According to EV93, trigonal Na2NiO2 [P-3m1] has a maximum local spin moment of 1.148 μ_B. According to LDA+U, Ba2MnTeO6 [Fm-3m] (remark: not the ground state) has a maximum local spin moment of 4.474 μ_B. Experiment gives it an ordered moment of 4.34 μB (for Mn, 2.1 K, neutron powder diffraction). At the LDA level, rhombohedral BiFeO3 [R3c] (ε_biax = +2% in the (10-10) plane) shows a maximum local spin moment of 3.849 μ_B. Experiment gives BiFeO3 (R3c) an ordered moment of 3.9 μB (for Fe, give or take 0.2, including the spin that spreads onto neighbouring oxygen, at 5 K, by inelastic neutron scattering, on a single crystal). At the HSE06 level, cubic Mg3NiO4 [Pm-3m] shows a maximum local spin moment of 1.684 μ_B. At the r2SCAN+rVV10 level, monoclinic S3SeV2 [Pm] (using the Mo2S3Se cell parameters) shows a maximum local spin moment of 1.010 μ_B. According to LDA, cubic MnRhSnTi [F-43m] (using the TiMnCoSn cell parameters) has a maximum local spin moment of 0.000 μ_B. According to HISS, Cs3CuF6 [P-1] (at 4 GPa) has a maximum local spin moment of 1.355 μ_B. At the r2SCAN+SOC level, K2NiF4-type F4MnRb2 (remark: not the ground state) shows a maximum local spin moment of 4.616 μ_B and a highest atom-resolved orbital moment m_L in absolute value of 0.000 μ_B. According to HISS, tetragonal Ag2CoS4Sn [I-42m] ((100) in-plane biaxial strain of +1.6%, no out-of-plane cell relaxation) has a maximum local spin moment of 2.666 μ_B, a total energy per atom referenced to zero strain of 4.607 meV/atom and a direction-averaged in-plane stress σ_ip (positive for tension) of 1.942 GPa. At the PBEsol level, chalcopyrite AgFeSe2 [I-42d] shows a maximum local spin moment of 2.979 μ_B. At the optB88-vdW+U level, trigonal CGd2N2O2 [P-3m1] shows a maximum local spin moment of 6.837 μ_B. According to PBE0, monoclinic Br3Ru [C2/m] has a maximum local spin moment of 0.883 μ_B. As measured, Br3Ru (BiI3-type honeycomb, R-3) has an ordered moment of 0.74 μB (for Ru, 3 K, neutron powder diffraction). At the PBEsol+SOC level, SrCuO6I [P312] shows a maximum local spin moment of 0.874 μ_B and a highest atom-resolved orbital moment m_L in absolute value of 0.074 μ_B. At the PBEsol level, cubic Cs2FeO6Sr [Fm-3m] (remark: not the ground state) shows a maximum local spin moment of 2.064 μ_B. At the PBEsol level, rhombohedral Ni3O6Pt [R3] ((0001) in-plane biaxial strain of +3%, no out-of-plane cell relaxation) shows a maximum local spin moment of 1.306 μ_B, a total energy per atom referenced to zero strain of 26.15 meV/atom and a direction-averaged in-plane stress σ_ip (positive for tension) of 13.73 GPa. According to PBEsol, rhombohedral NiO3Sn [R-3] (-2.25% strain along [11-20], no Poisson relaxation) has a maximum local spin moment of 1.563 μ_B, a total energy per atom referenced to zero strain of 5.401 meV/atom and a uniaxial stress (tension positive) of -7.077 GPa. According to WC, AgCuF6 [P312] (+2.4% shear strain between [11-20] and [1-100]) (remark: doubtful: a missing or small moment may come from starting with too little spin, or none) has a maximum local spin moment of 0.000 μ_B. At the Hartree-Fock level, CsRb3Co2O4 [Amm2] shows a maximum local spin moment of 2.874 μ_B. At the PBEsol+SOC level, orthorhombic CuO3Si [Pmma] (remark: not the ground state) shows a maximum local spin moment of 0.634 μ_B and a highest atom-resolved orbital moment m_L in absolute value of 0.065 μ_B. At the PBEsol+SOC level, orthorhombic Ba2CoO3 [Immm] (remark: doubtful) shows a maximum local spin moment of 1.413 μ_B. According to r2SCAN, Ba2V2Se2OF2 [I4/mmm] (-0.75% uniaxial strain along [100]) (remark: not the ground state; doubtful: two programs disagree under PBEsol) has a maximum local spin moment of 2.357 μ_B, a total energy per atom referenced to zero strain of 0.430 meV/atom and a uniaxial stress (tension positive) of -0.941 GPa. According to HISS, monoclinic LiLu2O6Ru [P2_1/c] (-2.4% strain along [010], no Poisson relaxation) has a maximum local spin moment of 1.913 μ_B, a total energy per atom referenced to zero strain of 5.743 meV/atom and a uniaxial stress (tension positive) of -7.156 GPa. According to PBEsol, cubic BaCrO6SrTa [F-43m] (under 2 GPa pressure) (remark: not the ground state) has a maximum local spin moment of 2.380 μ_B. At the PBEsol+SOC level, tetragonal Cl4Fr2I2Mn [I4/mmm] shows a maximum local spin moment of 3.058 μ_B and a highest atom-resolved orbital moment m_L in absolute value of 0.011 μ_B. At the r2SCAN+rVV10 level, Li2ReCl6 [R-3] shows a maximum local spin moment of 2.493 μ_B. At the r2SCAN+D3(BJ) level, monoclinic Cl6MgV2 [C2/m] (remark: not the ground state) shows a maximum local spin moment of 2.621 μ_B. According to HISS, Li2CoSnO4 [P2/m] has a maximum local spin moment of 2.705 μ_B. According to PBEsol, ilmenite NiO3Ti (ε_[0001] = -1%, uniaxial) (remark: not the ground state) has a maximum local spin moment of 1.503 μ_B, a total energy per atom referenced to zero strain of 0.632 meV/atom and a uniaxial stress (tension positive) of -2.062 GPa. As measured, unstrained NiO3Ti (R-3) has an ordered moment of 2.3 μB (for Ni, neutron diffraction). According to AM05, KOsF6 [R-3] has a maximum local spin moment of 2.164 μ_B. At the r2SCAN+D3(BJ)-ATM level, Cs2KMoBrF5 [I4mm] (+3% biaxial strain in the (001) plane, other dimensions held) shows a maximum local spin moment of 1.956 μ_B, a total energy per atom referenced to zero strain of 7.455 meV/atom and a direction-averaged in-plane stress σ_ip (positive for tension) of 1.540 GPa. According to MS-B86bl, Ba2LaRuO6 [P-1] (at 8 GPa) (remark: not the ground state) has a maximum local spin moment of 2.020 μ_B. Experiment gives Ba2LaRuO6 (P-1) at ambient pressure an ordered moment of 1.96 μB (powder, for Ru, neutron diffraction). At the r2SCAN level, rhombohedral CrF6Sb [R-3] ([1-100], [0001] shear strain component = +3%) (remark: doubtful: it relaxed to a cell whose proportions differ from the given one's by over 8%) shows a maximum local spin moment of 2.558 μ_B, a total energy per atom referenced to zero strain of 1.618 meV/atom and a shear stress τ of 1.207 GPa.